Simulation summary

According to r²SCAN, ordered InSb0.75P0.25 (space group P-43m) (remark: without LO-TO splitting) has a highest zone-center phonon of 274 cm⁻¹. According to GGA-PBEsol, perite BiPbO2Cl (biaxially strained by -2% in the (100) plane) (remark: without LO-TO splitting) has a highest zone-center phonon of 538 cm⁻¹. According to PET-OMat-S (machine-learned potential), the Fe-Co-Pt-Ni compound FeCoPtNi (space group Pmmm) (remark: without LO-TO splitting) has a highest zone-center phonon of 239 cm⁻¹. According to SevenNet-0 (machine-learned potential), rubidium lead oxide (Rb2PbO3) (space group Cmcm) (remark: without LO-TO splitting) has a highest zone-center phonon of 548 cm⁻¹. At the GGA-PBEsol level, CsCl-type TaRu (remark: without LO-TO splitting) shows a highest zone-center phonon of 143 cm⁻¹. According to r²SCAN, Zr3Ag (space group Pm-3m) (-1.5% biaxial strain in the (001) plane, other dimensions held) (remark: without LO-TO splitting) has a highest zone-center phonon of 200 cm⁻¹. At the SevenNet-0 (machine-learned potential) level, strontium lead ruthenium oxide (SrPbRu2O6) (space group P4/mmm) (remark: without LO-TO splitting) shows a highest zone-center phonon of 486 cm⁻¹. According to MACE-MPA-0 (machine-learned potential), a 2D sheet of titanium tin sulfide (TiSnS4) (remark: without LO-TO splitting) has a highest zone-center phonon of 299 cm⁻¹. According to PET-OMat-S (machine-learned potential), Co3PtGe2Si2 (space group Pm) (remark: without LO-TO splitting) has a highest zone-center phonon of 397 cm⁻¹. At the GGA-PBEsol level, NaGa4 (space group I4/mmm) (-3.6% biaxial strain in the (001) plane, other dimensions held) (remark: without LO-TO splitting) shows a highest zone-center phonon of 272 cm⁻¹. At the PET-OMAD-S (machine-learned potential) level, CaCd2As2 (space group P-3m1) (on the lattice of CaCd2Sb2) (remark: without LO-TO splitting) shows a highest zone-center phonon of 148 cm⁻¹. According to PET-OMAD-S (machine-learned potential), Ca2Mg4PBi3 (space group P3m1) (remark: without LO-TO splitting) has a highest zone-center phonon of 296 cm⁻¹. When Al2O3 (corundum, R-3c) is measured, the highest zone-centre phonon is 751 cm⁻¹ (ceramic, Raman backscattering). At the GGA-PBEsol level, aluminum oxide (Al2O3) (space group P3_121) (remark: without LO-TO splitting) shows a highest zone-center phonon of 960 cm⁻¹. According to r2SCAN+D3(BJ), indium gallium aluminum phosphide (InGa4AlP6) (space group R3) (+2% equibiaxial strain in (0001), other strain components zero) (remark: without LO-TO splitting) has a highest zone-center phonon of 422 cm⁻¹. According to PET-OMat-S (machine-learned potential), the Ag-Cu-Sn compound Ag3Cu3Sn2 (space group R3m) (remark: without LO-TO splitting) has a highest zone-center phonon of 160 cm⁻¹. At the GGA-PBE level, Cu3Au-type Cu3Pt (lattice fixed to that of PtNi3) (remark: without LO-TO splitting) shows a highest zone-center phonon of 257 cm⁻¹. Measurements on unstrained InAs (zincblende, F-43m) find a highest zone-centre phonon of 217.4 cm⁻¹ (300 K, polarized micro-Raman). According to PBE+D3(BJ), indium arsenide (InAs) (under +2.25% shear between [001] and [110]) (remark: without LO-TO splitting) has a highest zone-center phonon of 212 cm⁻¹. When unstrained Zr0.5Ti0.5O2 (zirconium titanate, Zr/Ti disordered, Pbcn) is measured, the highest zone-centre phonon is 790 cm⁻¹ (powder, Raman spectroscopy). At the CHGNet 0.3.0 (machine-learned potential) level, ordered Zr0.5Ti0.5O2 (space group I-4m2) (-1.5% [001] uniaxial strain) (remark: without LO-TO splitting) shows a highest zone-center phonon of 585 cm⁻¹. According to PET-OMAD-S (machine-learned potential), ordered Sn0.25Si0.75 (space group R3m) (+1.5% [11-20] uniaxial strain) (remark: without LO-TO splitting) has a highest zone-center phonon of 451 cm⁻¹. According to PBEsol+D3(BJ), ordered MgS0.5Te0.5 (space group P6_3mc) (remark: without LO-TO splitting) has a highest zone-center phonon of 396 cm⁻¹. At the DFT-LDA level, indium telluride (InTe) (space group I4/mcm) (+3% equibiaxial strain in (001), other strain components zero) (remark: without LO-TO splitting) shows a highest zone-center phonon of 185 cm⁻¹. According to GGA-PBEsol, the Co-Al compound CoAl3 (space group Pm-3m) (+3% [111] uniaxial strain) (remark: without LO-TO splitting) has a highest zone-center phonon of 425 cm⁻¹. At the PET-OMAD-S (machine-learned potential) level, tantalum molybdenum carbide (TaMoC2) (space group P-3m1) (remark: without LO-TO splitting) shows a highest zone-center phonon of 684 cm⁻¹. According to GGA-PBEsol, ordered InAs0.25Sb0.75 (space group P-4m2) (remark: without LO-TO splitting) has a highest zone-center phonon of 195 cm⁻¹. According to GGA-PBE, lead tin titanium oxide (Pb2SnTiO6) (space group R3m) (biaxially strained by +2% in the (0001) plane) (remark: without LO-TO splitting) has a highest zone-center phonon of 706 cm⁻¹. As measured, Ca3WO6 (P21/c) at ambient pressure has a highest zone-centre phonon of 810 cm⁻¹ (polycrystal, Raman). At the GGA-PBEsol level, Ca3WO6 (space group R-3) (at 16 GPa) (remark: without LO-TO splitting) shows a highest zone-center phonon of 867 cm⁻¹. When BiSeBr (Pnma) is measured, the highest zone-centre phonon is 180 cm⁻¹ (film, Raman). At the r2SCAN+D3(BJ) level, BiSeBr (space group Pnma) (on the lattice of BiSBr) (remark: without LO-TO splitting) shows a highest zone-center phonon of 197 cm⁻¹. At the MACE-MPA-0+D3(BJ) (machine-learned potential) level, Na2GeS3 (space group Cmc21) (remark: without LO-TO splitting) shows a highest zone-center phonon of 400 cm⁻¹. According to PET-MAD-S 1.6+D3(BJ) (machine-learned potential), ordered Ba0.75Ca0.25H2 (space group Pm-3m) (remark: without LO-TO splitting) has a highest zone-center phonon of 1039 cm⁻¹. At the PET-OMat-S+D3(BJ) (machine-learned potential) level, SbPN2Cl4 (space group Cm) (remark: without LO-TO splitting) shows a highest zone-center phonon of 1034 cm⁻¹. According to PET-OMat-S+D3(BJ) (machine-learned potential), rubidium lead tin chloride (Rb2PbSnCl6) (space group P4/mmm) (remark: without LO-TO splitting) has a highest zone-center phonon of 247 cm⁻¹. At the PET-OMat-S (machine-learned potential) level, ordered Sn0.25Ge0.75 (space group P-3m1) (biaxially strained by +1.6% in the (0001) plane) (remark: without LO-TO splitting) shows a highest zone-center phonon of 257 cm⁻¹.